MoGeSi (space group C2/m); MACE-MPA-0 (machine-learned potential); V/N: 14 A^3/atom
Hf3GeO8 (space group C2/m, no. 12); MACE-MPA-0+D3(BJ) (machine-learned potential); V/N: 12 A^3/atom
aluminum (Al); r2SCAN; V/N: 16 A^3/atom; vs experiment: volume = 16.60 Å³/atom (diffraction)
Zr2Ti2NbN5 (space group Immm); PET-OMAD-S (machine-learned potential); V/N: 11 A^3/atom
gallium antimonide (GaSb); r2SCAN; V/N: 29 A^3/atom
2H-WTe2 (space group P63/mmc); rev-vdW-DF2; V/N: 26 A^3/atom
Si2CGe (space group P3m1); PBEsol; V/N: 15 A^3/atom
Sc2In2AlGaN6 (space group Cm); MACE-MPA-0 (machine-learned potential); V/N: 14 A^3/atom
Ca2Ti2O5S (space group Amm2, no. 38); PW91; V/N: 14 A^3/atom
PbSnO2 (space group P4/nmm, no. 129); PBE+D3(BJ); V/N: 19 A^3/atom
Mg3SiGe2N3P3 (space group P31m, no. 157); MACE-MPA-0 (machine-learned potential); V/N: 16 A^3/atom
VSb2 (space group I4/mcm); PBEsol; V/N: 20 A^3/atom; vs experiment: volume = 20.18 Å³/atom (293 K, diffraction)
zinc-blende SiGe; GFN1-xTB (tight binding); V/N: 23 A^3/atom
Hg3SnS4 (space group Cmmm); PBEsol; V/N: 21 A^3/atom
CsNaPdI2Br4 (space group I-4m2, no. 119); LDA; V/N: 31 A^3/atom
HfThSi2O8 (space group I-4m2, no. 119); r2SCAN; V/N: 12 A^3/atom
FeCoB2 (space group Pmn2_1, no. 31); PBEsol; V/N: 8 A^3/atom
Al7InN8 (space group P3m1, no. 156); PBE; V/N: 11 A^3/atom
In2PSb (space group P3m1, no. 156); PET-MAD-S 1.6 (machine-learned potential); V/N: 30 A^3/atom
NaAgGa2Br8 (space group Amm2, no. 38); PBE+D3(BJ) (remark: doubtful); V/N: 33 A^3/atom
Co3PdSi4 (space group R3); PBEsol; V/N: 11 A^3/atom
Ca2HgSn (space group I4/mmm, no. 139); r2SCAN+D3(BJ)-ATM+SOC; V/N: 27 A^3/atom
WMoN (space group Imma, no. 74); MACE-MPA-0 (machine-learned potential); V/N: 12 A^3/atom
Ge3Si7 (space group Imm2, no. 44); r2SCAN; V/N: 21 A^3/atom
TaNbC2 (space group C2/m, no. 12); PET-OMat-S (machine-learned potential); V/N: 11 A^3/atom
α-TiNBr (space group Pmmn); LDA; V/N: 17 A^3/atom; vs experiment: volume = 18.26 Å³/atom (diffraction)
WMo (space group Cmmm, no. 65); PBE; V/N: 16 A^3/atom
AgBiCrMoO8 (space group I-4, no. 82); PBE; V/N: 14 A^3/atom
PdMg3 (space group Pm-3m, no. 221); EAM (force field); V/N: 20 A^3/atom; vs experiment: PdMg3 (P63cm): volume = 19.39 Å³/atom (293 K, diffraction)
4H-tin disulfide; PBE+D3(BJ); V/N: 23 A^3/atom
Be3Te2S (space group Cc, no. 9); LDA; V/N: 19 A^3/atom
barium orthostannate (Ba2SnO4) (space group I4/mmm, no. 139); PBE; V/N: 17 A^3/atom; vs experiment: volume = 16.17 Å³/atom (diffraction)